compound, symmetry, system, functional, remark, result, measured
ordered PbZr0.5Ti0.5O3, "Amm2, No. 38", -1.5% biaxial strain in the (001) plane, PBE, -, a 3.953 angstrom; b-axis lattice constant 7.886 angstrom; D_calc 7.303 g cm⁻³; mean NN distance 2.028 angstrom; distance from lead to the closest atom in its first coordination shell 2.452 angstrom; largest Pb–ligand distance in the first coordination shell 3.012 angstrom, -
SiO2, P1, -, BLYP+D4, -, formation energy -2.86 eV per atom, "SiO2 (P3121): formation enthalpy -3.147 eV/atom (298 K, Kubaschewski thermochemical tables)"
TiSiO4, "Cmmm, No. 65", -, r2SCAN+rVV10, -, conduction-band effective mass 0.89 m₀, -
WMoSi2C4, P3m1, P3m1 order with 30% unlike pairs, WC, doubtful: it includes the strain energy of another functional's geometry, formation energy 0.24 eV per atom, -
L12 FeNi3, -, "+1% uniaxial strain along [001], other dimensions held", PBE, -, D(E) averaged from about 0.2 eV below to about 0.2 eV above E_F 0.725 states/eV per atom; spin polarization near the Fermi level -57.67 %; maximum site-projected spin moment 2.828 μ_B, "unstrained FeNi3 (Pm-3m): ordered moment 2.75 μB (for Fe, neutron diffraction)"
ordered In0.25Ga0.75Te, "P3m1, No. 156", +0.8% biaxial strain in the (0001) plane, PET-OMAD-S+D3(BJ) (machine-learned potential), -, E_strained − E_unstrained 0.853 meV/atom; direction-averaged in-plane stress σ_ip (positive for tension) 0.604 GPa, -
scrutinyite-type SnO2, -, -, PBEsol, without LO-TO splitting, top zone-centre optical mode 713 cm-1, "SnO2 (rutile, P42/mnm): highest zone-centre phonon 777 cm⁻¹ (single crystal, B2g mode)"
GaTlSb2, "P4/mmm, No. 123", -, PBEsol, "doubtful: the k-mesh, or the interpolation on it, may be too coarse", D(E) averaged from about 0.2 eV below to about 0.2 eV above E_F 0.417 states/eV per atom; mean carrier speed at the Fermi energy 7.261 10⁵ m/s, -
ordered In0.5Ga0.5, "C2/m, No. 12", -, rSCAN, -, D(E) averaged from about 0.2 eV below to about 0.2 eV above E_F 0.372 states/eV per atom; mean carrier speed at the Fermi energy 14.47 10⁵ m/s, -
NbSnSr2O6, "P4/mmm, No. 123", -, RPBE, -, D(E) averaged from about 0.2 eV below to about 0.2 eV above E_F 0.410 states/eV per atom, -
B2 ScAl, Pm-3m, on the lattice of ScPt, LDA, doubtful, mean carrier speed at the Fermi energy 4.359 10⁵ m/s, -
Ni2Zr3CoSi3, "P3m1, No. 156", -3% biaxial strain in the (0001) plane, optB88-vdW, -, theoretical band gap 0.00 eV, -
hexagonal TaSi2, -, -, PET-OMAD-S (machine-learned potential), -, bulk modulus B_0 179 GPa, "bulk modulus 192.5 GPa (295 K, resonant ultrasound spectroscopy)"
VNiSi, F-43m, -, PBE, -, formation energy -0.32 eV per atom, -
FeCrBr6, -, "atomically thin sheet, +1.6% biaxial strain in its plane", PBE, not the ground state, EA 6.11 eV, -
Si2N2O, "Cmc21, No. 36", "+3% biaxial strain in the (010) plane, other dimensions held", PBE+D3(BJ), -, orientationally averaged effective hole mass (harmonic average) 2.010 m₀; E_strained − E_unstrained 21.64 meV/atom; direction-averaged in-plane stress σ_ip (positive for tension) 9.630 GPa, -
NbMoCN, R3m, "-3% biaxial strain in the (0001) plane, other dimensions held", r2SCAN, -, D(E) averaged from about 0.2 eV below to about 0.2 eV above E_F 0.364 states/eV per atom; mean carrier speed at the Fermi energy 5.715 10⁵ m/s, -
ordered Sn0.5Ge0.1Si0.4, "R3m, No. 160", -, PBEsol, -, a 4.216 angstrom; c 52.77 angstrom; D_calc 4.775 g cm⁻³; mean NN distance 2.550 angstrom; distance from germanium to the closest atom in its first coordination shell 2.416 angstrom; largest Ge–ligand distance in the first coordination shell 2.521 angstrom, -
AlGaO3, "Pmn21, No. 31", -, MACE-MPA-0 (machine-learned potential), -, V/N 14.9 Å3/atom, -
InI, -, "sheet, +0.5% uniaxial strain in its plane, at right angles to a shortest lattice vector", LDA, -, EA 3.03 eV, -
AlBAs2, "R3m, No. 160", -1.5% uniaxial strain along [0001], LDA, -, V/N 17.7 Å3/atom, -
Al3PAsSb, "P3m1, No. 156", on the lattice of Ga3PAsSb, HSE06, -, theoretical lowest direct bandgap 1.282 eV, -
SnCu2Co, "P4/mmm, No. 123", -, PBE, -, formation energy 0.08 eV per atom, -
ordered LiZn0.25Cd0.75As, "P-43m, No. 215", -, PBE+D3, -, V/N 19.6 Å3/atom, -
rhombohedral InSe, -, "+2.25% uniaxial strain along [11-20], other dimensions held", PBE+D3(BJ), -, lowest zone-centre optic mode frequency (negative when imaginary) 37.99 cm-1, -
Pt5Fe, "P-3m1, No. 164", -, SevenNet-l3i5 (machine-learned potential), -, bulk modulus B_0 205 GPa, -
Mn2Fe5Co, Amm2, -, revPBE, -, D(E) averaged from about 0.2 eV below to about 0.2 eV above E_F 1.036 states/eV per atom; spin polarization near the Fermi level 44.41 %; maximum site-projected spin moment 2.243 μ_B, -
Al12MoTaTi2, "P4/mmm, No. 123", +4.5% shear strain between [110] and [001], PBEsol, -, theoretical band gap 0.00 eV, -
NbTi2ZrN4, "Cmmm, No. 65", -, PBE, -, D(E) averaged from about 0.2 eV below to about 0.2 eV above E_F 0.438 states/eV per atom, -
InTe, -, "atomically thin sheet, on the lattice of InSe", HSE06@PBE, -, ionisation energy 5.39 eV, -
GaAs, "F-43m, No. 216", on the lattice of GaP, PBE, -, theoretical band gap 1.15 eV, "unstrained GaAs (F-43m): band gap 1.42 eV (300 K, bulk)"
ordered Ge0.75Si0.25, "P-3m1, No. 164", +1% biaxial strain in the (11-20) plane, GFN1-xTB (tight binding), without LO-TO splitting, top zone-centre optical mode 317 cm-1, -